Computed values

Sc5GeS4 (I4/m), (0 0 1) surface, film 10.4 angstroms in thickness | r²SCAN | theoretical electronic band gap: 0.00 eV
Sr4GeTeI2 (P2/m), Sb substituting for Ge, 1 in 4 | HSE | theoretical widest gap in the density of states around EF: 0.705 eV | theoretical E_LUMO − E_HOMO: 0.000 eV
MoTa3As3P (Cm), neutral vacancy on the tantalum sublattice (V_Ta) (site 3 of 3), 24-atom cell, μi = μi(pure element) | r²SCAN+SOC (remark: doubtful: it includes the strain energy of another functional's geometry) | formation energy: 2.38 eV
In3PdRh2Zr3 (P-62m) | r²SCAN | density: 9.018 g/cm3 | mean nearest-neighbour (NN) spacing: 2.771 Å | unit-cell edge length a: 7.580 Å | c-axis lattice parameter: 3.443 Å | average distance from In to its 4 nearest neighbors: 2.736 Å
Y5P4S (I4/m), (100) surface, 8.8 Å film | HSE | mean density of states in a window of roughly ±0.2 eV centred on EF: 0.203 states/eV per atom
GaIn2AsSb2 (P-4m2), neutral gallium-on-indium antisite (Ga_In) (site 1 of 2), 24-atom host supercell | HSE | theoretical E_LUMO − E_HOMO: 0.115 eV
AlZn2Au2 (P2/c), silicon atom occupying an aluminum lattice site (Si_Al), 1 of 6 replaced | HISS | mean density of states in a window of roughly ±0.4 eV centred on EF: 0.237 states/eV per atom
PdScP (P-62m), (10-10) surface, film 5.7 angstroms in thickness | r²SCAN | surface formation energy: 1.77 J m-2
Cu2YSi2 (I4/mmm), (1 0 0) surface, film 7.9 angstroms in thickness | PET-OMAD-S (machine-learned potential) | surface formation energy: 1.67 J m-2
MoWTi2C4 (C2/m) | SevenNet-l3i5 (machine-learned potential) | wavenumber of the lowest-lying optical phonon at the Brillouin zone centre (negative if imaginary): 93.57 cm^-1
RuIr3 (P63/mmc) | r²SCAN | mean density of states in a window of roughly ±0.2 eV centred on EF: 1.057 states/eV per atom
Ta2Hf3S3Se7 (P3m1), arsenic atom occupying a sulfur lattice site (As_S) (site 2 of 3), 1 of 9 replaced | optB88-vdW | mean density of states in a window of roughly ±0.4 eV centred on EF: 0.362 states/eV per atom
Sn2Pd5 (Ibam), (1 1 0) surface, film 11.5 angstroms in thickness | r²SCAN | mean nearest-neighbour (NN) spacing: 2.711 Å | z_max − z_min of the slab's atomic positions: 10.32 Å | shortest interatomic distance: 2.677 Å
Ti7HfC4N4 (R3m), bismuth atom occupying a titanium lattice site (Bi_Ti) (site 6 of 7), 4.76% Bi substitution | GGA-PBEsol | mean density of states in a window of roughly ±0.4 eV centred on EF: 0.287 states/eV per atom
delafossite AlAgO2 (R-3m), nickel atom occupying an aluminum lattice site (Ni_Al), 1 of 7 replaced | DD-r²SCANH | theoretical widest gap in the density of states around EF: 2.113 eV | theoretical E_LUMO − E_HOMO: 0.000 eV | total spin moment ms of the cell: 1 μB | maximum spin magnetic moment on a single atom: 1.342 μB; vs lab value: undoped AlAgO2 (3-layer polytype, R-3m): band gap 3.2 eV (powder, diffuse reflectance)
Cu2La2O5 (Pbam), hafnium atom occupying a copper lattice site (Hf_Cu), 1 of 8 replaced | PET-MAD-S 1.6 (machine-learned potential) | substitution energy: -6.38 eV